1. monoclinic Lu2UO6 (P2/c), temperature: 900, bands: hse06, carriers: electrons, doping: 19: perturbation theory (r²SCAN) electronic contribution to the dielectric constant as entered in AMSET 5.8
2. Li3Ta12O31 (Pm): r2SCAN incompressibility 163 GPa
3. cubic BaZn (Pm-3m): r2SCAN atomic volume 34.0 Å³/atom
4. SrZnOTe (P63mc), gap: G0W0, wavelength: 532, height: 106: MPB, on r²SCAN with the gap of G₀W₀@r²SCAN minimum waveguide pitch (two guides, λ = 532 nm) 645 nm
5. monoclinic Zn2NiTa2O8 (C2/c): HSE06 calculated smallest direct gap 5.09 eV, calculated energy gap including spin-orbit interaction 4.75 eV
6. Y3ZrN4 (R-3m), (01-15) surface: r2SCAN surface formation energy 1.61 J/m2
7. orthorhombic Co3Ni13 (Amm2): r²SCAN+rVV10, from the optical spectrum plasma frequency ωp of the free electrons 6.12 eV
8. wurtzite zinc telluride (P6_3mc): HSE06 formation enthalpy -0.61 eV per atom [experimental value: ZnTe (F-43m): formation enthalpy -119.2 kJ/mol, or -0.6177 eV/atom (experimental value from handbooks)]
9. Li2MnGeO4 (Pmn21): Slack's formula on r²SCAN+U's elastic constants κL (Slack, 300 K) 3.43 W/(m·K)
10. (201) orthorhombic Ti3NbC4 surface (Cmmm): r2SCAN surface formation energy 1.64 J/m2
11. tetragonal SrPd4Sb2 (P4_2/mnm): r²SCAN+rVV10 atomic volume 19.9 Å³/atom
12. monoclinic CuV5O12 (C2): r²SCAN+U (remark: the magnetic order is undecided) net spin moment 0.11 μB per atom